Computed values

According to DFT-PBEsol, Co3Cu2Al (C2/m) has a net magnetic moment of 0.65 μB per atom.

According to DFT-PBEsol, Nb3SnS6 (P6322) has a volume of 20.6 Å³ per atom.

At the PBEsol+D3 level, SrZnC2O6 (R-3) shows a formation energy of -2.05 eV per atom.

According to sX-LDA, CsLiTeBr4Cl2 (C2) has a calculated band gap of 3.11 eV.

According to evGW@r2SCAN, Mg2Zn3SSe4 (R3m) has a calculated band gap of 3.30 eV.

According to DFT (r2SCAN), N3Cl (Cmc21) (under an applied pressure of 4 GPa) has a mean electron effective mass of 1.18 electron masses.

According to DFT (r2SCAN), CdZn2HgS4 (I-4) has a mean electron effective mass of 0.15 electron masses.

At the DFT-PBEsol level, Cs3NbO4 (I-42m) (remark: without LO-TO splitting) shows a highest zone-center phonon frequency of 798 cm⁻¹.

At the GW (G₀W₀@LDA) level, SrPbTeO6 (P312) shows a calculated band gap of 3.57 eV.

At the DFT (r2SCAN) level, TiWMn (I4mm) (ε_biax = +2% in the (110) plane, all other strains zero) shows a calculated band gap of 0.00 eV.

At the PET-OMat-S (machine-learned potential) level, Li2BaSiO4 (I-42m) shows a volume of 12.8 Å³ per atom. Experiment gives Li2BaSiO4 (P63cm) a volume of 12.55 Å³/atom (298 K, diffraction).

According to DFT (LDA), Hf3ZrSb4O2 (Amm2) has a calculated band gap of 0.00 eV.